DFT results

HSEsol gives La17MnSn6O36 (P1) a volume of 16.7 Å³/atom.

r2SCAN+U gives PbMnTeO6 (P312) a volume of 13.6 Å³/atom.

r2SCAN+U+rVV10 gives CoMnO4 (Pmc21) a volume of 10.2 Å³/atom.

DFT-r2SCAN predicts that ErPtIn (P-62m) has a volume of 21.1 Å³/atom. Measurements on ErPtIn (P-62m) find a volume of 20.89 Å³/atom (diffraction).

DFT-HSE06 predicts that Ba(BrO3)2 (C2/c) has a volume of 18.8 Å³/atom. In experiments on it, the volume is 17.99 Å³/atom (diffraction).

r2SCAN+U predicts that Cu2CdO4 (I4_1/a) has a volume of 10.7 Å³/atom.

DFT-HSE06 predicts that zinc-blende Ge0.5Si0.5 has a volume of 21.4 Å³/atom.

DFT-r2SCAN predicts that CaNiF6 (R-3) has a volume of 12.8 Å³/atom.

r2SCAN+rVV10 gives CsGaS2-mC16 (C2/c) a volume of 30.2 Å³/atom. As measured, it has a volume of 30.83 Å³/atom (diffraction).

DFT-r2SCAN predicts that Ni6SiS2 (I-4m2) has a volume of 12.1 Å³/atom.

r2SCAN+rVV10 gives ordered W0.25Mo0.75Se2 (P-6m2) a volume of 20.6 Å³/atom.

DFT-r2SCAN gives CsGaTe2 (I-42d) (without spin polarization) a volume of 40.1 Å³/atom. Experimentally, CsGaTe2 (C2/c) has a volume of 38.40 Å³/atom (diffraction).

DFT-r2SCAN gives Cu16Zn8CoSn7Se24S8 (P1) a volume of 22.0 Å³/atom.

DFT-r2SCAN gives TlCu7Sb8F48 (Fm-3m) a volume of 17.4 Å³/atom.

r2SCANh predicts that Ba7SrSn12O32 (Cm) has a volume of 15.9 Å³/atom.

DFT-r2SCAN predicts that ThHf4N6 (Cmcm) has a volume of 12.7 Å³/atom.